First-principles data

trigonal In2AlPAs2 in P3m1 (6 GPa) was studied in r2SCAN, where its average volume per atom equals 23.7 Å³/atom.

C14H10Br4FeS9 in P-1 was studied in rVV10, where its average volume per atom equals 15.7 Å³/atom. When it is measured, the volume is 16.32 Å³/atom (296 K, diffraction).

Within OFR2, rhombohedral PtWTe4 in R-3m is found to have a density of electronic states g(E) within roughly 0.2 eV on either side of the Fermi level of 0.365 states/eV per atom.

trigonal Nb4W2Mo3 in P-3m1 ((0001)-plane biaxial strain: -1%) was studied in PBEsol (remark: doubtful), where its density of electronic states g(E) within roughly 0.2 eV on either side of the Fermi level equals 0.551 states/eV per atom.